DFT results

| Crystal | Space group | System | experimental value | Theory | Remark | Result |
|---|---|---|---|---|---|---|
| Cd$_5$Zn$_3$Se$_2$Te$_6$ | R3m | neutral Se$_{i}$ defect, 48-atom supercell | - | HSE06 hybrid DFT | - | calculated largest eigenvalue gap in the neighborhood of the Fermi level 1.185 eV; calculated electronic gap between occupied and empty levels 1.185 eV |
| AgInTe$_2$ | I$\bar{4}$2d | I$_{Te}$ defect, substituted fraction x = 1/16 | undoped AgInTe2 (chalcopyrite, I-42d): band gap = 0.95 eV | HSE06 hybrid DFT | - | calculated largest eigenvalue gap in the neighborhood of the Fermi level 0.867 eV; calculated electronic gap between occupied and empty levels 0.000 eV |
| GaS | R$\bar{3}$m | Zr$_{Ga}$ defect, substituted fraction x = 1/14 | GaS (3-layer polytype, R-3m): band gap = 2.55 eV (film, room-temperature photoluminescence) | DFT-LDA | - | calculated largest eigenvalue gap in the neighborhood of the Fermi level 0.682 eV; calculated electronic gap between occupied and empty levels 0.000 eV |
| BaBF$_5$ | Pmn2$_1$ | Si$_{B}$ defect, substituted fraction x = 1/4 | - | GW (G0W0 from r²SCAN) | doubtful | calculated largest eigenvalue gap in the neighborhood of the Fermi level 5.341 eV |
| ordered Si$_{0.5}$Ge$_{0.5}$ | P3m1 | - | Si0.5Ge0.5 (alloy, amorphous): optical gap = 1.45 eV (film, hydrogenated a-Si,Ge:H, about 50 at.% Ge, glow discharge, Tauc plot) | HSE06@PBE | - | calculated largest eigenvalue gap in the neighborhood of the Fermi level 0.868 eV; calculated electronic gap between occupied and empty levels 0.868 eV |
| stannite Cu2ZnGeS4 | I-42m | Ni substituting for Cu, 1 in 10 | undoped Cu2ZnGeS4 (stannite, I-42m): band gap = 2.25 eV (300 K, direct) | HSE06 hybrid DFT | doubtful | calculated largest eigenvalue gap in the neighborhood of the Fermi level 1.448 eV |
| rhombohedral Pb4SSeTe2 | R-3m, rhombohedral | neutral Te_Pb defect (next to 3 Se and 3 Te), 32-atom supercell | - | SCAN | - | calculated largest eigenvalue gap in the neighborhood of the Fermi level 0.510 eV; calculated electronic gap between occupied and empty levels 0.510 eV |
| Cu$_2$GeS$_2$Te | Imm2 | N$_{S}$ defect, substituted fraction x = 1/10 | - | DFT-LDA | - | calculated largest eigenvalue gap in the neighborhood of the Fermi level 0.272 eV; calculated electronic gap between occupied and empty levels 0.000 eV |
| InGa3PAs3 | Pmm2 | Pb substituting for Ga (next to 3 As and 1 P), 1 in 12 | - | HSE06 hybrid DFT | - | calculated largest eigenvalue gap in the neighborhood of the Fermi level 0.688 eV; calculated electronic gap between occupied and empty levels 0.000 eV |
| zincblende LiBr | - | - | LiBr (Fm-3m): band gap = 7.6 eV | HSE06 hybrid DFT | - | calculated largest eigenvalue gap in the neighborhood of the Fermi level 6.102 eV; calculated electronic gap between occupied and empty levels 6.102 eV |
| Hg3As2Cl2 | P-1 | neutral As vacancy, 35-atom cell | - | HSE06+D3(BJ) | - | calculated largest eigenvalue gap in the neighborhood of the Fermi level 1.230 eV; calculated electronic gap between occupied and empty levels 0.000 eV |
| Zn6S5Se | C222 | - | - | DSH | - | calculated largest eigenvalue gap in the neighborhood of the Fermi level 3.755 eV; calculated electronic gap between occupied and empty levels 3.755 eV |